First-principles data

When NaScIn₂Cl₆ (R3) is calculated with RS-DDH, the calculated widest gap near the Fermi level is 5.045 eV and the calculated gap between filled and empty levels is 5.045 eV. When Ge2Si (P-3m1) is calculated with DD-RSH-CAM, the calculated widest gap near the Fermi level is 0.855 eV and the calculated gap between filled and empty levels is 0.855 eV. We ran HSE06 hybrid DFT on neutral antisite Al on the As sublattice (site 2 of 6) in InGaAl₄As₆ (P3m1) (48-atom host supercell) (remark: doubtful) and found that its calculated widest gap near the Fermi level is 0.330 eV, its net spin moment of the cell is 0.500 μB and its largest spin moment on one atom is 0.050 μB. When LiSrCrF6 (P312) is calculated with HSE06 hybrid DFT, the calculated widest gap near the Fermi level is 5.940 eV, the calculated gap between filled and empty levels is 5.940 eV and the largest spin moment on one atom is 2.863 μB. We ran TM on a neutral missing Zn atom (site 8 of 8) in Zn₈S₃Se₄Te (Pm) (32-atom host supercell) and found that its calculated widest gap near the Fermi level is 1.445 eV and its calculated gap between filled and empty levels is 0.000 eV. When Ga incorporated on the vanadium sublattice (site 4 of 4) in VOF₂ (P1) (1 out of 12) is calculated with HSE06 hybrid DFT (remark: doubtful: the cell isn't fully relaxed), the calculated widest gap near the Fermi level is 2.989 eV, the calculated gap between filled and empty levels is 2.989 eV, the net spin moment of the cell is 10 μB and the largest spin moment on one atom is 1.567 μB. Experiment gives undoped CaTa4O11 (P6322) a band gap of 4.4 eV (powder). We ran r2SCAN0 on vanadium incorporated on the Ta sublattice (site 2 of 2) in CaTa₄O₁₁ (P6₃22) (1 out of 8) and found that its calculated widest gap near the Fermi level is 4.723 eV and its calculated gap between filled and empty levels is 4.723 eV. We ran TM on Sn incorporated on the Bi sublattice in KLi₆BiO₆ (R3̄m) (1 out of 4) and found that its calculated widest gap near the Fermi level is 2.089 eV and its calculated gap between filled and empty levels is 0.000 eV. When MgZn₃Se₃Te (P3m1) is calculated with HSE06 hybrid DFT, the calculated widest gap near the Fermi level is 1.512 eV and the calculated gap between filled and empty levels is 1.512 eV. We ran r2SCAN meta-GGA on a neutral missing K atom (site 2 of 2) in K₃Nb₂BiO₉ (P3̄m1) (30-atom host supercell) (remark: doubtful: the moment doesn't fit the electron count, so bands are partly filled on this k-mesh) and found that its calculated widest gap near the Fermi level is 1.504 eV and its calculated gap between filled and empty levels is 0.000 eV. When Se incorporated on the At sublattice (22-fold site) in BaH₂At (Cm) (1 out of 8) is calculated with HSE06 hybrid DFT, the calculated widest gap near the Fermi level is 3.355 eV and the calculated gap between filled and empty levels is 0.000 eV. When In incorporated on the Al sublattice in Ag₂AlBO₄ (I4̄) (1 out of 4) is calculated with GGA-PBEsol, the calculated widest gap near the Fermi level is 0.424 eV and the calculated gap between filled and empty levels is 0.424 eV. We ran HSE06 hybrid DFT on Zn incorporated on the Al sublattice (site 1 of 2) in GaAl₅P₆ (P31m) (1 out of 15) and found that its calculated widest gap near the Fermi level is 2.310 eV and its calculated gap between filled and empty levels is 0.000 eV. We ran TASK on Hg substituting for Zn in CsAuZnTe2 (C2/m) (1 in 6) and found that its calculated widest gap near the Fermi level is 1.902 eV and its calculated gap between filled and empty levels is 1.902 eV. We ran HSE06 hybrid DFT on Cd substituting for Tl in Tl2AlF5 (Cmcm) (1 in 8) and found that its calculated widest gap near the Fermi level is 2.603 eV, its calculated gap between filled and empty levels is 1.599 eV, its net spin moment of the cell is 1 μB and its largest spin moment on one atom is 0.249 μB. When a neutral native O interstitial in Ba₂LaFeO₆ (Fm3̄m) (30-atom host supercell) is calculated with HSE06 hybrid DFT (remark: not the ground state), the calculated widest gap near the Fermi level is 1.935 eV, the calculated gap between filled and empty levels is 1.935 eV, the net spin moment of the cell is 9 μB and the largest spin moment on one atom is 2.825 μB.